{"compound": "Sr2PI", "space_group": "R-3m", "method": "HSE06", "theoretical lowest direct bandgap [eV]": 2.471, "directionally averaged hole effective mass (harmonic mean) [m0]": 0.780, "VRH shear modulus G [GPa]": 18.78, "Young's modulus (Voigt–Reuss–Hill average) [GPa]": 46.64, "second-order elastic constant C11 [GPa]": 62.74, "second-order elastic constant C12 [GPa]": 17.19}
{"compound": "K2In3", "space_group": "I4/mmm", "method": "HISS+SOC", "theoretical lowest direct bandgap [eV]": 0.803}
{"compound": "SbOBr", "space_group": "P4/nmm", "system": "+4.5% biaxial strain in the (001) plane", "method": "vdW-DF-cx", "remark": "doubtful: it relaxed to a cell whose proportions differ from the given one's by over 8%", "theoretical lowest direct bandgap [eV]": 1.255}
{"compound": "C16H8F6O6S2", "space_group": "P-1", "system": "at 0.5 GPa", "method": "HSE06+D3", "theoretical lowest direct bandgap [eV]": 2.681}
{"compound": "C6H9BrN2Se2", "space_group": "C2/c", "system": "on the lattice of C6H9BrN2S2", "method": "HSE06+D3", "theoretical lowest direct bandgap [eV]": 3.338}
{"compound": "cotunnite-type CdF2", "method": "HSE06", "theoretical lowest direct bandgap [eV]": 5.030, "expt.": "CdF2 (Fm-3m): smallest direct gap = 8.7 eV"}
{"compound": "Mg2ZnO3", "space_group": "I4/mmm", "method": "HSE06@PBE", "theoretical lowest direct bandgap [eV]": 5.080}
{"compound": "SiC", "space_group": "P3m1", "method": "HSE06", "theoretical lowest direct bandgap [eV]": 3.860, "directionally averaged hole effective mass (harmonic mean) [m0]": 0.533, "expt.": "SiC (3C, F-43m): smallest direct gap = 6.0 eV (298 K); SiC (4H, P63mc): hole mass = 1 m_e (density-of-states)"}
{"compound": "TiCl2", "space_group": "Fmm2", "system": "+1% biaxial strain in the (010) plane", "method": "HSE06+D3", "theoretical lowest direct bandgap [eV]": 1.529, "strain energy [meV/atom]": 1.548, "mean in-plane stress (negative in compression) [GPa]": 1.779}
{"compound": "CuInW2O8", "space_group": "C2/c", "method": "HSE06", "theoretical lowest direct bandgap [eV]": 1.666}
{"compound": "ordered CaHf0.5Ti0.5O3", "space_group": "I4/m", "system": "+1.6% uniaxial strain along [100]", "method": "HSE06", "theoretical lowest direct bandgap [eV]": 4.538, "strain energy [meV/atom]": 1.987, "tension-positive uniaxial stress [GPa]": 3.578}
{"compound": "Bi2Te3O10", "space_group": "C2/c", "method": "HSE06", "theoretical lowest direct bandgap [eV]": 4.090}